DFT results

HSE06 gives Ba4ISbTe2 (space group I4/mmm) a calculated minimum direct band gap of 1.275 eV. r2SCAN+D3(BJ) gives AlBiO3 (space group C2/m) a calculated minimum direct band gap of 3.282 eV. HSEsol predicts that F6IRb (space group R-3m) has a calculated minimum direct band gap of 5.161 eV and a median energy of optical transitions of 9.491 eV. TASK gives CHCl3 (space group P6_3) (under 8 GPa pressure) a calculated minimum direct band gap of 5.810 eV. HSE06 gives Mg2O6PbZr (space group R3) a calculated minimum direct band gap of 4.138 eV and an orientationally averaged effective hole mass (harmonic average) of 2.100 m_0. HSE06@PBE predicts that BeCd5S5Se (space group Cm) has a calculated minimum direct band gap of 2.083 eV. HSE06 gives As2KORbSc2 (space group I4mm) a calculated minimum direct band gap of 0.866 eV. DD-RSH-CAM gives MgO4Y2 (space group Cmce) a calculated minimum direct band gap of 6.935 eV. optB88-vdW predicts that Cl6CsKNaY (space group F-43m) has a calculated minimum direct band gap of 5.037 eV. optPBE-vdW predicts that C6H6Se6 (space group P2_1/c) (cell parameters taken from C6H6S6) has a calculated minimum direct band gap of 1.671 eV. DD-r2SCANH gives CH3GeNO (space group Pnma) a calculated minimum direct band gap of 8.816 eV. HSE06 gives CaF2 (space group Fm-3m) ([111] axis strained uniaxially by +0.5%) a calculated minimum direct band gap of 9.599 eV, an orientationally averaged effective hole mass (harmonic average) of 1.952 m_0, an E(ε) − E(0) of 0.092 meV/atom and a uniaxial normal stress (compression negative) of 0.425 GPa. As measured, unstrained CaF2 (Fm-3m) has a smallest direct gap of 12.1 eV (far-UV reflectance).